YCrP in P4/nmm was studied in r2SCAN, where its maximum on-site magnetic moment equals 3.23 μB, its μ_0M_s equals 0.00 T, its magnitude of the spin polarisation P at the Fermi energy equals 0.0 % and its energy change from FM to the most stable non-FM ordering equals -403.9 meV per magnetic atom.
Within the RPA on formation and cohesion (on PBEsol's orbitals), Zr2AgIn in P4/mmm is found to have a RPA cohesive energy of 4.50 eV/atom.
Within r²SCAN+rVV10, RbNdSe2 in R-3m is found to have a density ρ of 4.98 g/cc and an energy relative to competing phases of -159 meV atom⁻¹.
Cu4Au2O7 in C2 was studied in r2SCAN, where its bulk modulus equals 108 GPa.
NaCu4S4 in P-3m1 was studied in r2SCAN, where its magnetic moment per atom equals 0.00 μB per atom.
BaFeIO6 in P312 was studied in r2SCAN, where its density ρ equals 5.06 g/cc, its energy relative to competing phases equals -33 meV atom⁻¹ and its cohesive energy Ec equals 4.26 eV/atom.
Within r2SCAN, Tm2O3 in Pmn21 is found to have an E_form of -3.81 eV/atom. Experimentally, Tm2O3 (Ia-3) has a formation enthalpy of -1900 kJ/mol.
Within r²SCAN+U, Ba2CoO4 in C2/m is found to have a maximum on-site magnetic moment of 2.96 μB, a μ_0M_s of 0.00 T and an energy change from FM to the most stable non-FM ordering of -20 meV per magnetic atom. Measurements on Ba2CoO4 (monoclinic, P21/c) find an ordered moment of 2.69 μB (single crystal, for Co, 5 K, single-crystal neutron diffraction).
Within r2SCAN, HfZr2O5Te in Pmmn is found to have an E_form of -3.26 eV/atom.
Within r2SCAN, Si2O3(OH)2 in Cmc21 is found to have a r2SCAN high-frequency relative permittivity of 2.15.
Within r2SCAN, LaMgGe in P4/nmm is found to have a density ρ of 5.26 g/cc, an energy relative to competing phases of 1 meV atom⁻¹, a cohesive energy Ec of 3.89 eV/atom and a DOS(EF) of 0.30 per eV per atom.
RbOsO3 in P-6m2 was studied in r2SCAN, where its magnetic moment per atom equals 0.00 μB per atom.
RbMoBr6 in R-3m was studied in r²SCAN+rVV10, where its volume equals 31.6 Å3/atom.
UVB4 in Cmmm was studied in PBE, where its magnetic moment per atom equals 0.11 μB per atom.
Within r²SCAN+rVV10, PtAl2I2 in P-3m1 is found to have a magnetic moment per atom of 0.00 μB per atom.
Within LDA, TaIrSi in F-43m (compare: structure) is found to have a V0 (LDA) of 16.80 Å3/atom and a LDA formation energy of -0.729 eV/atom. Experiment gives TaIrSi (Pnma) a volume of 14.64 Å³/atom (diffraction).